Computed values

HSE06 gives CaInLaZn3 (P3m1) (remark: without LO-TO splitting) a highest zone-center phonon of 180 cm-1.
r2SCAN+D3(BJ) predicts that GaLiSSe (R3m) (remark: without LO-TO splitting) has a highest zone-center phonon of 452 cm-1.
r2SCAN gives C2CsO2 (C2/m) (remark: without LO-TO splitting) a highest zone-center phonon of 1789 cm-1.
r2SCAN predicts that AgMgZn2 (I4/mmm) (remark: without LO-TO splitting) has a highest zone-center phonon of 252 cm-1.
PBEsol gives AuGeAs2 (C2/m) (at 20 GPa) (remark: without LO-TO splitting) a highest zone-center phonon of 246 cm-1.
PBEsol predicts that ordered Ga0.75Al0.25Sb (Amm2) (+2.4% [001] uniaxial strain) (remark: without LO-TO splitting) has a highest zone-center phonon of 317 cm-1.
PET-OMAD-S (machine-learned potential) gives HfIrSb (F-43m) (constrained to the TiIrSb lattice) (remark: without LO-TO splitting) a highest zone-center phonon of 193 cm-1.
HSE06 gives Al2In3Zr3 (P-62m) (remark: without LO-TO splitting) a highest zone-center phonon of 299 cm-1.
PBEsol predicts that Lu4N2O3 (C2/m) (remark: without LO-TO splitting) has a highest zone-center phonon of 707 cm-1.
PET-MAD-S 1.6 (machine-learned potential) predicts that PdPtW (Cmcm) (+3.6% equibiaxial strain in (100), other strain components zero) (remark: without LO-TO splitting) has a highest zone-center phonon of 200 cm-1.
PBEsol predicts that BiMoN3 (Cmcm) (-3% equibiaxial strain in (001), other strain components zero) (remark: without LO-TO splitting) has a highest zone-center phonon of 874 cm-1.
r2SCAN predicts that CsCl-type iron monosilicide ((001) biaxial strain, ε = +2%) (remark: without LO-TO splitting) has a highest zone-center phonon of 313 cm-1. In experiments on unstrained FeSi (cubic B20, P213), the highest zone-centre phonon is 436 cm⁻¹ (Raman scattering).
HSE06 gives OSc6Zn2 (Fm-3m) (constrained to the Mg2Sc6O lattice) (remark: without LO-TO splitting) a highest zone-center phonon of 338 cm-1.
HSE06 gives B5PAsSb3 (R3m) (+1.5% biaxial strain in the (10-10) plane) (remark: without LO-TO splitting) a highest zone-center phonon of 745 cm-1.
r2SCAN gives Cd2SSe (I41/amd) (at 2 GPa) (remark: without LO-TO splitting) a highest zone-center phonon of 254 cm-1.
HISS predicts that Heusler AlCu2Ti (+3% [110] uniaxial strain) (remark: without LO-TO splitting) has a highest zone-center phonon of 315 cm-1.